First-principles data

TlPb2BiO4 in Cmm2 by r2SCAN+rVV10 → net spin moment 0.00 Bohr magnetons per atom
monoclinic Ag2Au3S5 in C2/m, #12 by DFT-r2SCAN → calculated Eg 0.26 eV
hexagonal HLaSe in P63/mmc, #194 by DFT-r2SCAN → volume 19.8 Å^3/atom
GaIn3As3P at +0.5% strain by golden rule with model ε(q) on k·p from HSE with spin-orbit coupling, exact exchange interpolated by composition → log10 of the direct Auger recombination coefficient for holes -28.06 cm⁶/s
mercury in a 900 nm film of Ga19In17N36 with a doping density of 1×10^17 cm^-3 by drift-diffusion with HSE06 capture coefficients and PBE+U band edges corrected to HSE06 → Voc 1.36 V
Si: silicon with 3 N added and 1 Si removed, in charge state +1, structure b19035 by DFT-r2SCAN → E − E_initial -1.79 eV
Cl|Si2Ge4|H with 3.6×10¹² electrons per cm² by Quantum ESPRESSO (PBE, charged gate) → voltage on the gate -0.0444 V, CET 1.71 nm
La2I3Br3 in P-6 by r2SCAN+rVV10 → mass per unit volume 5.38 g/cm^3, formation energy with respect to competing phases 10 meV per atom, E_coh 4.18 eV/atom
tetragonal NaBO2 (sodium metaborate) in I-42d, #122 by DFT-r2SCAN → volume 8.4 Å^3/atom; vs experiment: NaBO2 (R-3c): volume 11.08 Å³/atom (diffraction)
baddeleyite-type scandium oxyfluoride by DD-r2SCANH → calculated Eg 7.88 eV
rhombohedral La3N4Th in R-3m, #166 by DFT-PBE → mass per unit volume 7.96 g/cm^3, formation energy with respect to competing phases -4 meV per atom, E_coh 6.41 eV/atom, Fermi-level density of states 0.21 per eV per atom
monoclinic PPtRa in P21/c, #14 by DFT-r2SCAN → volume 26.4 Å^3/atom
hexagonal In2Mg6Sn in P-62m, #189 by DFT-r2SCAN → formation energy per atom -0.12 eV/atom
ThRu2B2 in Fddd by DFT-r2SCAN → mass per unit volume 10.18 g/cm^3, formation energy with respect to competing phases -54 meV per atom, E_coh 6.81 eV/atom, Fermi-level density of states 0.28 per eV per atom
20-µm-thick wurtzite BP drift layer doped at 2×10¹⁵ cm⁻³ by Quantum ESPRESSO (PBE) (remark: an upper limit) → tunneling current density at breakdown (log10) -20 A/cm²
Ti on 1-plane AlP on GaP(110) by our DFT code (PBE) → electron barrier Φe 1.53 eV, work per unit area to separate the interface into two free surfaces 3.27 J/m2, pinning parameter S 0.11
tetragonal SbYZr in I4/mmm, #139 by DFT-r2SCAN → formation energy per atom -0.94 eV/atom
rhombohedral Ba4Li3P2Si (0001) surface in R3m, #160 by DFT-r2SCAN → r2SCAN E_ads(N2, molecular) -0.40 eV
tetragonal FeNb4P in P4/mcc, #124 by DFT-r2SCAN → maximum local magnetic moment 1.83 Bohr magnetons, magnetization 0.16 T, absolute spin polarisation at the Fermi level 1 %, energy gain of the FM state over the most stable alternative spin configuration 17 meV per magnetic atom
cubic BiLa3 (211) surface in Pm-3m, #221 by DFT-PBE → surface formation energy 0.77 J/m2
tetragonal Ni2P2Rb in I4/mmm, #139 by DFT-PBE → volume 20.1 Å^3/atom
monoclinic Cs2ZnCl4 (cesium tetrachlorozincate) in P21/m, #11 by DFT-HSE06 → calculated Eg 6.03 eV
monoclinic PON (phosphorus oxynitride) in Cc, #9 by DFT-r2SCAN → self-trapping energy EST of a hole 0.54 eV, energy of the self-trapped hole level above the valence band maximum 1.70 eV
monoclinic Al2Se3 (aluminum selenide) in Cc, #9, spin polarization neglected by HSE06+D3 → calculated Eg 3.04 eV; vs experiment: Al2Se3 (α, monoclinic, Cc): band gap 3.1 eV
ATO framework of SiO2 with CH2 at 5 bridging sites by our DFT code (PBE-D3) → refractive index n 1.538, ε_static 3.90, volumetric mass density 1.92 g/cm^3
Ba3BiO in Pm-3m, (110) surface by r2SCAN+rVV10 → surface formation energy 0.51 J/m2
rhombohedral Co2CuNi in R-3m, #166 by DFT-r2SCAN → formation energy per atom 0.02 eV/atom
orthorhombic O6P2Pd in Pmna, #53 by DFT-HSE06 → calculated Eg 3.99 eV
tetragonal CuGeP2 (001) surface in I-42d, #122 by DFT-r2SCAN → E_vac − EF 5.11 eV
trigonal AlBiO6Te in P312, #149 by r2SCAN+D4 → volume 12.3 Å^3/atom
tetragonal CrPPt5 in P4/mmm, #123 by DFT-r2SCAN → volume 15.1 Å^3/atom
chalcostibite CuSbS2 in Pnma by DFT-PBE → volume 21.3 Å^3/atom; vs experiment: volume 20.69 Å³/atom (diffraction)